r2SCAN meta-GGA run on ordered Sn0.5Ge0.5 (space group No. 51), at 6 GPa finished: mean atomic volume = 26.3 Å^3/atom
DFT (PBEsol) run on BaCrF6 (space group No. 166), at 12 GPa finished: mean atomic volume = 11.9 Å^3/atom [experiment: BaCrF6 (R-3m) at ambient pressure: volume = 13.83 Å³/atom (diffraction)]
SevenNet-l3i5 (machine-learned potential) run on Li2Ba2SbBi (space group No. 187) finished: mean atomic volume = 32.7 Å^3/atom
HSE06 hybrid DFT run on In2PbBr2I2 (space group C2/m) finished: mean atomic volume = 40.2 Å^3/atom
HSE06 hybrid DFT run on ordered PbSe0.8Te0.2 (space group No. 139) finished: mean atomic volume = 30.5 Å^3/atom
r2SCAN meta-GGA run on HfTiZnIn (space group No. 99), under biaxial strain of -1.2% in the (001) plane finished: mean atomic volume = 18.1 Å^3/atom
GFN1-xTB (tight binding) run on Pb6HgSe7 (space group No. 139) finished: mean atomic volume = 25.6 Å^3/atom
r2SCAN meta-GGA run on Na2MnSnI6 (space group No. 146) finished: mean atomic volume = 37.4 Å^3/atom
AM05 run on HfIn2Al (space group No. 119) finished: mean atomic volume = 20.1 Å^3/atom
DFT-LDA run on LaPtBN (space group No. 129) finished: mean atomic volume = 13.9 Å^3/atom
BLYP run on PtGe (space group P3m1) finished: mean atomic volume = 21.0 Å^3/atom [experiment: PtGe (Pnma): volume = 16.08 Å³/atom (diffraction)]
MACE-MPA-0 (machine-learned potential) run on FeIr3 (space group No. 166) finished: mean atomic volume = 14.0 Å^3/atom